DFT results

| Compound | Space group | Theory | Bulk modulus [GPa] | experimental value |
|---|---|---|---|---|
| B2 Ir2 La1 N1 | I4/mmm | DFT (PBEsol) | 246 | - |
| Al1 C2 Zr1 | P4/mmm | DFT (r2SCAN) | 197 | - |
| Al3 As2 Ga1 Ge1 Se1 | Cm | DFT (PBEsol) | 65 | - |
| Ba1 Cu1 Sn1 | P4/nmm | DFT (PBEsol) | 35 | - |
| O3 Si1 Zn1 | R32 | PET-OMAD-S (machine-learned potential) | 224 | O3 Si1 Zn1 (high-pressure P21/c clinopyroxene): bulk modulus 68 GPa (K0 of high-pressure phase) |
| CuAu-ordered CuInS2 | P-4m2 | PET-OMAD-S (machine-learned potential) | 73 | CuInS2 (I-42d): bulk modulus 75 GPa |
| CaNb2O6 | C2/m | PET-OMat-S+D3(BJ) (machine-learned potential) | 97 | - |
| Hf2SnNbO8 | Cmm2 | PET-OMat-S (machine-learned potential) | 185 | - |